Computed values

Calculations on orthorhombic ordered Ga0.5Al0.5As0.5Sb0.5 (space group Pmm2, orthorhombic) (on the lattice of GaAlPSb) with GGA-PBEsol yield a polycrystalline shear modulus in the Voigt-Reuss-Hill approximation of 34.88 GPa and a VRH Young's modulus of 91.07 GPa. With GGA-PBE, we obtain for monoclinic Nb5O12 (space group C2, monoclinic) an enthalpy of formation of -2.54 eV/atom. Calculations on an atomically thin sheet of CrPS4 with GGA-PBE yield an IP of 5.76 eV. With GGA-PBE, we obtain for orthorhombic Co4Rh10Si10Sr5 (space group Fmmm, orthorhombic) an enthalpy of formation of -0.74 eV/atom. With LDA, we obtain for cubic AsTi (space group Fm-3m, cubic) (-3% biaxial strain in the (001) plane) a density of states within about 0.2 eV of the Fermi energy of 0.745 states/eV per atom and an average Fermi velocity of 4.476 10⁵ m/s. Calculations on orthorhombic AuLiO (space group Fddd, orthorhombic) (-2.25% uniaxial strain along [100], other dimensions held) with MACE-MPA-0 (machine-learned potential) yield a strain energy Es of 3.297 meV/atom and a tension-positive uniaxial stress of -3.638 GPa. Calculations on an atomically thin sheet of ordered MoSe1.75S0.25 (+1% biaxial strain in its plane) with PW91 (remark: doubtful) yield an IP of 5.38 eV. With PBE+D3(BJ), we obtain for trigonal Se4SnZr (space group P-3m1, trigonal) a cell length a of 3.782 Å, a cell parameter along the c axis of 24.11 Å, a crystal density of 5.846 g cm⁻³, a ⟨dNN⟩ of 2.702 Å, a shortest Se–neighbor distance in the first coordination shell of 2.691 Å and a longest Se bond length in the first coordination shell of 2.713 Å. Calculations on InGaS3 (space group R32) with LDA yield a calculated band-gap energy of 0.30 eV. As measured, InGaS3 (P61) has a band gap of 2.73 eV (imaging spectroscopic ellipsometry). Calculations on monoclinic AlGa2N4Y (space group Cm, monoclinic) with PET-MAD-S 1.6 (machine-learned potential) yield a polycrystalline shear modulus in the Voigt-Reuss-Hill approximation of 61.49 GPa and a VRH Young's modulus of 163.6 GPa. Calculations on TiWRuCu (space group P4mm) with GGA-PBE yield a density of states within about 0.2 eV of the Fermi energy of 0.482 states/eV per atom, an average Fermi velocity of 3.631 10⁵ m/s, an isotropically averaged Drude plasma energy of 3.537 eV, an intraband plasma frequency ωp (E ∥ ab) of 3.995 eV, a c-axis Drude plasma frequency of 2.368 eV and a ⟨ρλ⟩ (orientational average) of 17.00 10⁻¹⁶ Ω m². With r²SCAN, we obtain for tetragonal CHf2N3Nb2 (space group I4/mmm, tetragonal) (at 10 GPa) a density of states within about 0.2 eV of the Fermi energy of 0.344 states/eV per atom. Calculations on trigonal ordered Hf1.5Zr0.5NbN3 (space group P3m1, trigonal) (+1.2% biaxial strain in the (0001) plane) with GGA-PBE yield a calculated band-gap energy of 0.00 eV. With GGA-PBEsol, we obtain for tetragonal BeCuO2 (space group I-42d, tetragonal) an enthalpy of formation of -1.59 eV/atom. Calculations on Pd (space group Fm-3m) with MS2 yield a density of states within about 0.2 eV of the Fermi energy of 1.931 states/eV per atom and an average Fermi velocity of 3.088 10⁵ m/s. With GGA-PBEsol, we obtain for an atomically thin sheet of SeSnTe a density of states within about 0.2 eV of the Fermi energy of 0.400 states/eV per atom. With GGA-PBE, we obtain for rhombohedral ordered Cd0.5Zn0.5SiO3 (space group R3, rhombohedral) a calculated smallest direct gap of 3.241 eV. Calculations on monoclinic Cl4Zr (space group P2/c, monoclinic) with PBE+D3(BJ) (remark: doubtful) yield an electron band mass of 3.16 mₑ. With Stillinger-Weber (force field), we obtain for trigonal ordered Hg0.5Zn0.5Se (space group P3m1, trigonal) (-2% uniaxial strain along [0001]) a lowest zone-centre optic mode frequency (negative when imaginary) of 57.03 cm^-1. Calculations on Ni5AuSn2 (space group Amm2) with PET-OMat-S (machine-learned potential) (remark: without LO-TO splitting) yield a maximum zone-center phonon frequency (no LO-TO splitting) of 234 cm^-1. With GGA-PBE, we obtain for Li2AgAl3O6 (space group C2/m) (-1.6% biaxial strain in the (001) plane) (remark: doubtful) a hole effective mass (harmonic mean over directions) of 3.485 mₑ. Calculations on Cu2Al3 (space group P-3m1) (-1.6% biaxial strain in the (0001) plane) with GGA-PBE (remark: without LO-TO splitting) yield a maximum zone-center phonon frequency (no LO-TO splitting) of 339 cm^-1. With PBE+D3(BJ), we obtain for trigonal ordered In0.5Ga0.5S (space group P3m1, trigonal) an enthalpy of formation of -0.62 eV/atom. With GGA-PBEsol, we obtain for BaCaSn2O6 (space group P4/mmm) a stiffness matrix element C33 of 302.5 GPa, a stiffness matrix element C44 of 72.74 GPa, a Poisson's ratio (Voigt–Reuss–Hill average) of 0.264, a vL (polycrystal) of 6.590 km s⁻¹, a polycrystalline transverse sound velocity of 3.731 km s⁻¹ and an elastic Debye temperature θD of 519.1 K. With r²SCAN, we obtain for trigonal CoCu (space group P3m1, trigonal) a density of states within about 0.2 eV of the Fermi energy of 0.486 states/eV per atom, a spin polarisation of the electronic states near the Fermi level of -41.91 % and a max. atomic spin moment ms of 1.947 Bohr magnetons. With PET-OMAD-S (machine-learned potential), we obtain for rhombohedral ordered Cd0.5Hg0.5S0.5Te0.5 (space group R3m, rhombohedral) (+1.5% biaxial strain in the (0001) plane) a strain energy Es of 3.286 meV/atom and a ⟨σ∥⟩ (tension positive) of 1.157 GPa. Calculations on tetragonal Cl5CsSn2 (space group I4/mcm, tetragonal) (-1% biaxial strain in the (001) plane) with PET-OMat-S (machine-learned potential) yield a volume of 32.6 Å³/atom. Measurements on unstrained Cl5CsSn2 (I4/mcm) find a volume of 30.91 Å³/atom (diffraction). Calculations on orthorhombic CoFe4 (space group Fmmm, orthorhombic) with GGA-PBEsol yield a longest Co bond length in the first coordination shell of 2.425 Å. With GGA-PBEsol, we obtain for rock-salt InSb (space group Fm-3m) a B0 of 58 GPa. Measurements on InSb (zincblende, F-43m) find a bulk modulus of 47.4 GPa. Calculations on trigonal Ge2SbScTe5 (space group P3m1, trigonal) with rev-vdW-DF2 yield an electron band mass of 0.38 mₑ. Calculations on cubic Ag2NbO6V (space group Fm-3m, cubic) (on the lattice of Na2VNbO6) with GGA-PBEsol yield a hole effective mass (harmonic mean over directions) of 1.546 mₑ. Calculations on TaMoW2 (space group F-43m) (on the lattice of TaNbW2) with LDA yield a density of states within about 0.2 eV of the Fermi energy of 0.440 states/eV per atom and an average Fermi velocity of 7.420 10⁵ m/s.